DFT results

1. orthorhombic Ba1 Cl1 N1 O3 [Pnma, no. 62]: r²SCAN atomic volume 16.5 A^3/atom; vs experimental value: volume 16.41 Å³/atom (302 K, diffraction)
2. orthorhombic ordered Rb1.5Li0.5S [Ibam, no. 72]: r2SCAN+rVV10 atomic volume 30.0 A^3/atom